With LAK, we obtain for In4AlN5 [I-4m2] a hole mass (harmonic mean over directions) of 0.256 m_e. Calculations on RbCuSe [I4/mmm] with r2SCAN yield a mean electronic relative permittivity of 3.384 and a long-wavelength refractive index (mean over directions) of 1.839. Calculations on SrMgPdGe2 [I-4m2] with mBEEF yield a density of states within about 0.2 eV of the Fermi level of 0.334 states/eV per atom. Calculations on Pd2CuZn5 [I4/mmm] with r²SCAN+rVV10 yield an energy of formation of -0.34 eV per atom. Calculations on CdHgS2 [P-4m2] (at 4 GPa) with GLLB-SC yield a calculated smallest direct gap of 1.129 eV. With optPBE-vdW, we obtain for Y3FeNi2 [P4/mmm] a volume of 19.1 Å³ per atom. With LDA, we obtain for Pd3Ag [Pmm2] a density of states within about 0.2 eV of the Fermi level of 1.426 states/eV per atom and a mean Fermi velocity of 2.458 10⁵ m/s. Calculations on HfRuRhGa [F-43m] ((001) plane strained biaxially by +4.5%) with HSEsol yield a volume of 15.6 Å³ per atom. With PBEsol, we obtain for rhombohedral perovskite potassium metaniobate ((0001) plane strained biaxially by -2%) a lowest optical phonon at the zone centre (negative if imaginary) of 169.8 cm⁻¹, a mean electronic relative permittivity of 5.670, a long-wavelength refractive index (mean over directions) of 2.381 and a birefringence (extraordinary less ordinary index) of -0.048. Experimentally, unstrained KNbO3 (Amm2) has an electronic permittivity of 4.69 and a refractive index of 2.33 (at 633 nm). Experimentally, unstrained KNbO3 (orthorhombic, Amm2) has a size of the birefringence of 0.1789 (single crystal, at 532 nm). With PBEsol, we obtain for NaCl-type calcium monotelluride ((001) plane strained biaxially by -3.6%) (remark: without LO-TO splitting) a top optical phonon of 205 cm⁻¹. With rSCAN, we obtain for PbSi3C3Sn [Pm] (fixed GeSi3C3Sn cell) a density of states within about 0.2 eV of the Fermi level of 0.172 states/eV per atom. Calculations on bismuth oxyselenide [I4/mmm] (applied [001]–[110] shear of +3%) with PBE0 yield a lowest optical phonon at the zone centre (negative if imaginary) of 25.46 cm⁻¹. With PBEsol, we obtain for LuWN3 [P21/m] a density of 9.125 g/cm³, a mean distance to the nearest neighbour of 1.950 Å, a lattice constant a of 5.613 Å, a lattice constant b of 3.461 Å, a lattice constant c of 7.740 Å and a β of the conventional cell of 104.0 °. With MN12-SX, we obtain for ruthenium tetraoxide [I-42m] (pressurized to 1.5 GPa) a calculated band gap of 3.83 eV. With PBEsol, we obtain for Ti2N2O [I4/mmm] (remark: doubtful) a static permittivity of 33.2. Calculations on chalcostibite copper antimony disulphide ((100) plane strained biaxially by +2.4%) with PET-OMat-S+D3(BJ) (machine-learned potential) yield a volume of 20.7 Å³ per atom. In experiments on unstrained CuSbS2 (Pnma), the volume is 20.69 Å³/atom (diffraction). Calculations on BaLaAu2Zn2 [P-3m1] with PET-OMAD-S (machine-learned potential) yield an elastic constant C44 of 11.57 GPa, a Poisson's ratio (Hill average) of 0.365, a longitudinal speed of sound in a polycrystal of 2.875 km/s, a transverse speed of sound in a polycrystal of 1.327 km/s and an elastic Debye temperature of 152.8 K. With HSE06, we obtain for CrPt2Pd [P4/mmm] an energy of formation of -0.32 eV per atom. With vdW-DF, we obtain for HfNbMn2 [P4/mmm] an energy of formation of -0.17 eV per atom. With MACE-MPA-0 (machine-learned potential), we obtain for Mg2CdHgSe4 [Pm] (+1.5% biaxial strain in the (100) plane) an energy relative to the unstrained cell of 2.208 meV/atom and a mean in-plane stress, positive in tension of 0.767 GPa. With PBEsol, we obtain for Ba2ScTiO6 [Fm-3m] (fixed Ba2ScSnO6 cell) a density of states within about 0.2 eV of the Fermi level of 0.675 states/eV per atom. With PBEsol, we obtain for Ti6PtAl2 [P-62m] an elastic constant C33 of 200.1 GPa, an elastic constant C44 of 67.51 GPa, a Poisson's ratio (Hill average) of 0.300, a longitudinal speed of sound in a polycrystal of 5.957 km/s, a transverse speed of sound in a polycrystal of 3.183 km/s and an elastic Debye temperature of 416.5 K. With PBEsol, we obtain for Mo4Pt [R-3m] (remark: without LO-TO splitting) a top optical phonon of 240 cm⁻¹. With SCAN+rVV10, we obtain for MgY2ScN [P4/mmm] a density of states within about 0.2 eV of the Fermi level of 0.568 states/eV per atom. Calculations on tetrapalladium sulfide [P-42_1c] with PBEsol yield a volume of 14.4 Å³ per atom. Calculations on NbW4 [I4/m] with HISS yield a density of states within about 0.2 eV of the Fermi level of 0.284 states/eV per atom. Calculations on Ca2Si3 [Immm] with MACE-MPA-0 (machine-learned potential) (remark: without LO-TO splitting) yield a top optical phonon of 286 cm⁻¹. Calculations on Ir2ZnAl [I4/mmm] with PBEsol yield a volume of 13.3 Å³ per atom. With PBEsol, we obtain for TiHfW2N4 [Pmm2] an energy of formation of -1.05 eV per atom. Calculations on CaGeTe2 [R-3m] with r²SCAN0 yield a calculated band gap of 2.86 eV. Calculations on CsKBrI [R3m] (uniaxial [0001] strain of -1%) with DD-r²SCANH yield a calculated smallest direct gap of 6.582 eV. With PET-OMat-S (machine-learned potential), we obtain for Gd3MoO6 [R-3] a bulk modulus of 136 GPa.